Computed values

With DFT-LDA, we obtain for MnBr2 (space group C2/m, no. 12) (+1.6% biaxial strain in the (001) plane, other dimensions held) (remark: doubtful) an orientationally averaged effective hole mass (harmonic average) of 1.492 m_0.
Calculations on Lu3Co3Sb4 (space group I-43d, no. 220) with DFT (PBE) yield an average volume per atom of 20.6 Å3/atom.
Calculations on sphalerite ZnTe (-1% biaxial strain in the (111) plane) with PET-OMat-S+D3(BJ) (machine-learned potential) yield an E(ε) − E(0) of 1.634 meV per atom and a mean biaxial stress (tension positive) of -0.947 GPa.
Calculations on ordered InP0.5As0.5 (space group Pmn2_1, no. 31) (+1% uniaxial strain along [100], other dimensions held) with r2SCAN+rVV10 yield a calculated lowest direct bandgap of 0.295 eV.
Calculations on ordered Ga0.5Al0.5Sb (space group C2/m, no. 12) (+2% biaxial strain in the (001) plane, other dimensions held) with r2SCAN meta-GGA yield a calculated energy band gap of 0.00 eV.
With r2SCAN meta-GGA, we obtain for TiNbAl6 (space group Cmmm, no. 65) (-0.5% uniaxial strain along [100]) a density of states N(E) averaged over approximately E_F ± 0.2 eV of 0.290 states/eV per atom, an E(ε) − E(0) of 0.372 meV per atom and a uniaxial stress (+ tensile, − compressive) of -1.567 GPa.
With DFT (PBEsol), we obtain for ordered K0.5Li0.5TaO3 (space group Pmm2, no. 25) (remark: doubtful) an orientationally averaged effective hole mass (harmonic average) of 1.632 m_0.
Calculations on ordered W0.75Mo0.25S1.25Se0.75 (space group Pm, no. 6) (at 2 GPa) with rev-vdW-DF2 yield a lattice parameter a of 5.534 Å, a unit cell dimension b of 3.200 Å, a lattice parameter c of 12.39 Å, a D_calc of 7.903 g/cm³, a mean NN distance of 2.439 Å and a shortest bond length from W to its first coordination sphere of 2.398 Å.
With optB86b-vdW, we obtain for tetragonal Sr2MgMoO6 (+1.2% uniaxial strain along [100]) a calculated lowest direct bandgap of 2.280 eV. When unstrained Sr2MgMoO6 (I4/m) is measured, the band gap is 2.7 eV (powder, diffuse reflectance).
With PET-OMat-S (machine-learned potential), we obtain for TaNb (space group P4/mmm) an average volume per atom of 18.3 Å3/atom.
With DFT (PBE), we obtain for LiTl2Bi3Se6 (space group C2/m, no. 12) a lattice parameter a of 14.73 Å, a unit cell dimension b of 4.267 Å, a lattice parameter c of 12.37 Å, a D_calc of 7.270 g/cm³, a mean NN distance of 2.977 Å and a β angle of the conventional unit cell of 117.0 °.
Calculations on ordered In0.5Al0.5S0.75Se0.25 (space group Pm, no. 6) (-1.5% biaxial strain in the (010) plane) with DFT (PBEsol) yield a lattice parameter a of 4.470 Å, a unit cell dimension b of 3.826 Å, a lattice parameter c of 10.13 Å, a D_calc of 4.396 g/cm³, a mean NN distance of 2.423 Å and a shortest bond length from Se to its first coordination sphere of 2.610 Å.
With DFT (PBE), we obtain for ordered Hf0.25Ti0.75Ge0.5Si1.5 (space group P2, no. 3) (+0.75% biaxial strain in the (001) plane) a longest center-to-vertex distance in the Si coordination polyhedron of 3.355 Å and a strain along the (001) plane normal of -0.249 %.
With revPBE, we obtain for LiAlNi4Se8 (space group F-43m, no. 216) a density of states N(E) averaged over approximately E_F ± 0.4 eV of 0.677 states/eV per atom.
Calculations on AgCo (space group R-3m, no. 166) with DFT (PBEsol) yield an average volume per atom of 13.7 Å3/atom.
With PET-OMat-S (machine-learned potential), we obtain for ordered Sn0.5Ge0.25Si0.25 (space group P3m1, no. 156) (at 4.5 GPa) an average volume per atom of 26.8 Å3/atom.